Within DFT-r2SCAN, PbCd2NpO6 in No. 146 is found to have an atomic volume of 15 Å³ per atom.
Within DFT-r2SCAN, Am(IO3)3 in No. 14 is found to have an atomic volume of 16 Å³ per atom. In the lab, it shows a volume of 15.39 Å³/atom (203 K, diffraction).
Within DFT-r2SCAN, SrC8 in No. 70 is found to have an atomic volume of 11 Å³ per atom.
ScCoSb in No. 186 was studied in DFT-r2SCAN, where its atomic volume equals 18 Å³ per atom.
NaInSn2F8 in No. 10 was studied in r2SCAN+rVV10, where its atomic volume equals 15 Å³ per atom.
Within r2SCAN+U, Cs5CaNi4F15 in No. 194 is found to have an atomic volume of 17 Å³ per atom. Experimentally, it has a volume of 17.04 Å³/atom (300 K, diffraction).
Within DFT-r2SCAN, V4Mn5Zn in P4/mmm is found to have an atomic volume of 14 Å³ per atom.
Y7Ni3 in P63mc was studied in DFT-r2SCAN, where its atomic volume equals 25 Å³ per atom.
SrRh in Pnma was studied in DFT-r2SCAN, where its atomic volume equals 27 Å³ per atom.
Li4FeAsO6 in No. 5 was studied in r2SCAN+U, where its atomic volume equals 9 Å³ per atom.
Within r2SCAN+rVV10, RbNaCa2Cl6 in No. 146 is found to have an atomic volume of 28 Å³ per atom.
Laves phase CsBi2 in Fd-3m was studied in r2SCAN+rVV10, where its atomic volume equals 38 Å³ per atom.